First-principles data

We ran r2SCAN+rVV10 on Ba₂CuH₅ in Ama2 and found that its net spin moment is 0.00 Bohr magnetons per atom. We ran DFT (r2SCAN) on TlCrGeSeS3 in P-1 and found that its ρ is 4.59 g/cm³, its decomposition energy (negative if stable) is 36 meV atom⁻¹ and its cohesive energy is 3.61 eV atom⁻¹. We ran DD-RSH-CAM with spin-orbit coupling on defect chalcopyrite cadmium indium selenide in I-4 and found that its theoretical DD-RSH-CAM Eg(min. direct) − Eg(fundamental) is 0.00 eV. We ran RPBE on a ReIr₃Pt₂(001) slab in P2/m and found that its energy of adsorption of CO (GGA-RPBE) is -0.97 eV. When V6Mo5Ru in Immm is calculated with DFT (r2SCAN), the average volume per atom is 14.1 Å^3/atom. We ran r2SCAN+U on NaYCo₆F₁₆ in I422 and found that its largest atomic magnetic moment is 2.71 μB, its volume magnetization μ0M is 0.26 T and its ferromagnetic stabilization energy relative to the lowest competing magnetic order is -10 meV per magnetic atom. When V₇S₁₂ in C2/m is calculated with DFT (r2SCAN), the ⟨γ⟩_Wulff is 0.25 J/m^2, the Wulff area fraction of the main facet family is 47 %, the flatness of the Wulff construction is 1.73, the elongation of the equilibrium morphology is 1.49, the particle sphericity from the Wulff construction is 0.80 and the formation energy of a 5 nm nanoparticle is -1.065 eV atom⁻¹. We ran DFT (r2SCAN) on MgSiB₂ in P4₂/mmc and found that its K0 is 126 GPa. We ran r2SCAN+rVV10 on NiSe₆I₂ in P-1 and found that its heat of formation is -0.07 eV atom⁻¹. When PrGaO3 in R-3c is calculated with r2SCAN+U (remark: 4f moments left out), the net spin moment is 0.00 Bohr magnetons per atom. We ran DFT (r2SCAN) on HgZn₄Ga₁₆Ge₃As₂₄ in P2 and found that its heat of formation is -0.34 eV atom⁻¹. When Na₂ZnGeO₄ in I-4 is calculated with hybrid DFT (HSE06), the theoretical min. direct gap is 4.50 eV, the bandgap calculated with spin–orbit coupling (SOC) is 4.50 eV, the ρ is 3.89 g/cm³ and the decomposition energy (negative if stable) is 12 meV atom⁻¹. We ran DFT (r2SCAN) on CaAl₃SiN₅ in P2₁ and found that its average volume per atom is 11.2 Å^3/atom. When Se_Br in Tl₂ThBr₆ in P2₁/c is calculated with r2SCAN+rVV10, against HSE06's band edges, the energy separation between the deepest defect level and the nearest band edge is 1.39 eV, the donor ionization energy ΔED from the conduction band edge is 3.55 eV and the dopant acceptor ionisation energy from the valence-band edge is 1.39 eV. Experimentally, CaSi2O5 (C2/c) has a volume of 10.00 Å³/atom (diffraction). We ran r2SCAN+rVV10 on CaSi₂O₅ in Pnma and found that its average volume per atom is 12.6 Å^3/atom. When apatite-type Gd₅Si₃O₁₂N is calculated with DFT (r2SCAN), the shear modulus μ is 60 GPa and the Young's modulus of elasticity is 155 GPa. We ran hybrid DFT (HSE06) on Ba2HfTiS6 in P3m1 and found that its theoretical bandgap is 0.47 eV. We ran DFT (r2SCAN) on the (100) surface of CsTlZrF8 in C2/c and found that its E_vac − E_VBM is 8.82 eV. When La3CuO6 in P2/m is calculated with r2SCAN+U+rVV10, the ρ is 6.51 g/cm³ and the decomposition energy (negative if stable) is 10 meV atom⁻¹. When MgHg₄SeS₄ in I-4 is calculated with r2SCAN+rVV10, the heat of formation is -0.48 eV atom⁻¹. When In₂Si₅N₈ in Pmn2₁ is calculated with hybrid DFT (HSE06), the theoretical min. direct gap is 1.25 eV and the bandgap calculated with spin–orbit coupling (SOC) is 0.45 eV. Experiment gives ZnP2 (P41212) a volume of 19.99 Å³/atom (diffraction). When zinc diphosphide (ZnP₂) in Pna2₁ is calculated with r2SCAN+rVV10, the average volume per atom is 19.5 Å^3/atom. When MoFeP in P4/nmm is calculated with DFT (r2SCAN), the net spin moment is 0.03 Bohr magnetons per atom. We ran r2SCAN+rVV10 on GaCr₈Te₁₆ in R-3m and found that its largest atomic magnetic moment is 3.17 μB, its volume magnetization μ0M is 0.00 T, its absolute value of the spin polarization at EF is 0.00 % and its ferromagnetic stabilization energy relative to the lowest competing magnetic order is -5 meV per magnetic atom. We ran r2SCAN+rVV10 on PbSb₂(AsPO₇)₂(PO₄)₂ in R-3 and found that its average volume per atom is 13.5 Å^3/atom. When Mg3In4Se9 in C2 is calculated with r2SCAN+rVV10, the average volume per atom is 27.9 Å^3/atom. We ran DFT (LDA) on a Zr₅Mo₂Ge₂C₆(0001) slab in P6₃/mmc and found that its surface energy σ is 1.51 J/m^2. We ran DFT (r2SCAN) on a Na₂Pd₉Hg(113) slab in P4/mmm and found that its WF is 4.17 eV. When the (102) surface of Ba2AsF in I-42d is calculated with HSE06, as a correction to r2SCAN+rVV10 (remark: about 0.6 eV less on a face of like energy), the HSE06 ionization potential is 2.56 eV and the depth of the HSE06 conduction band edge below the vacuum level at the most stable surface is 1.22 eV. We ran DFT (r2SCAN) on Ni₃AuN in Pm-3m and found that its largest atomic magnetic moment is 0.26 μB, its volume magnetization μ0M is 0.18 T, its absolute value of the spin polarization at EF is 43 % and its ferromagnetic stabilization energy relative to the lowest competing magnetic order is 6 meV per magnetic atom. We ran DFT (r2SCAN) on KMo₄S₈ in P-1 and found that its heat of formation is -0.98 eV atom⁻¹. We ran r2SCAN+rVV10 on Tl₂YSb₄O₁₂Cl in R-3 and found that its shear modulus μ is 30 GPa and its Young's modulus of elasticity is 74 GPa.